DFT results

Task: estimate the MACE-MPA-0 (machine-learned potential) result for TiRuAl2 in F-43m (under biaxial strain of +1.5% in the (111) plane).
Answer: E_strain 5.538 meV atom⁻¹ and average in-plane normal stress (+ tensile, − compressive) 3.909 GPa

Task: estimate the MACE-MPA-0 (machine-learned potential) result for Ca2MgS3 in P-3m1.
Answer: shear modulus (VRH average) 39.29 GPa, Young's modulus (Voigt–Reuss–Hill average) 97.15 GPa, C11 109.5 GPa, C12 37.29 GPa, C13 36.54 GPa and C33 113.3 GPa

Task: estimate the vdW-DF2 result for tetracobalt nitride in Pm-3m (pressure: 4 GPa).
Answer: electronic density of states near the Fermi level (within about 0.2 eV) 1.455 states/eV per atom, DOS spin polarization near E_F -79.87 % and largest local magnetic moment (spin contribution) 1.907 Bohr magnetons
Experimentally, Co4N (Pm-3m) has an ordered moment of 1.48 μB (film, for Co, 300 K, XMCD).

Task: estimate the GGA-PBEsol result for chromium diphosphide in P63/mmc.
Answer: cell volume per atom 14.0 Å^3/atom

Task: estimate the PBEsol+SOC result for U2O2Te in I4/mmm (remark: doubtful).
Answer: electronic density of states near the Fermi level (within about 0.2 eV) 1.919 states/eV per atom

Task: estimate the HSE06 hybrid DFT result for Ba2Fe2OSe2H2 in I4/mmm.
Answer: largest local magnetic moment (spin contribution) 3.539 Bohr magnetons

Q: What does SCAN give for Fe5Pb in P-3m1 (remark: doubtful: it includes the strain energy of another functional's geometry)?
A: The heat of formation is 0.19 eV per atom.

Task: estimate the r2SCAN meta-GGA result for YFe2C2 in I4/mmm.
Answer: minimum optical phonon frequency ω_min at the Γ point (imaginary modes negative) 117.8 cm⁻¹

Task: estimate the GGA-PBEsol result for MnFeNi2 in Pmmm (uniaxial strain ε = +1.5% along [001]) (remark: not the ground state).
Answer: average strain perpendicular to the loading direction -0.272 %

Q: What does GGA-PBEsol give for La3NdTe4Cl4 in Fmm2?
A: The magnetic moment per atom is 0.25 μB/atom.

Q: What does r2SCAN0 give for carbon dioxide in Pbcn?
A: The calculated E_g is 9.48 eV.

Task: estimate the HSE06 hybrid DFT result for titanium monoboride in Pnma (under biaxial strain of +2.4% in the (010) plane).
Answer: electronic density of states near the Fermi level (within about 0.2 eV) 0.354 states/eV per atom, E_strain 20.13 meV atom⁻¹ and average in-plane normal stress (+ tensile, − compressive) 12.17 GPa

Task: estimate the WC result for Fe3CoSi4 in R3 (+3.6% biaxial strain parallel to (0001), zero out-of-plane strain).
Answer: magnetic moment per atom 0.30 μB/atom

Task: estimate the DFT-LDA result for MnBiO3 in Pm-3m.
Answer: electronic density of states near the Fermi level (within about 0.2 eV) 0.321 states/eV per atom, DOS spin polarization near E_F -34.32 % and largest local magnetic moment (spin contribution) 3.225 Bohr magnetons
As measured, MnBiO3 (monoclinic perovskite, C2) has an ordered moment of 3.2 μB (for Mn, 20 K, neutron powder diffraction).

Task: estimate the SevenNet-0 (machine-learned potential) result for ScCuOTe in R-3m.
Answer: minimum optical phonon frequency ω_min at the Γ point (imaginary modes negative) 60.34 cm⁻¹

Q: What does PET-OMat-S (machine-learned potential) give for WNi2 in C2/m?
A: The shear modulus (VRH average) is 92.63 GPa, the Young's modulus (Voigt–Reuss–Hill average) is 246.2 GPa, the Poisson's ratio ν_H in the Hill approximation is 0.329, the longitudinal sound speed in the polycrystalline material is 5.213 km s⁻¹, the transverse sound velocity v_t of the polycrystalline aggregate is 2.633 km s⁻¹ and the elastic-constant Debye temperature T_D is 378.9 K.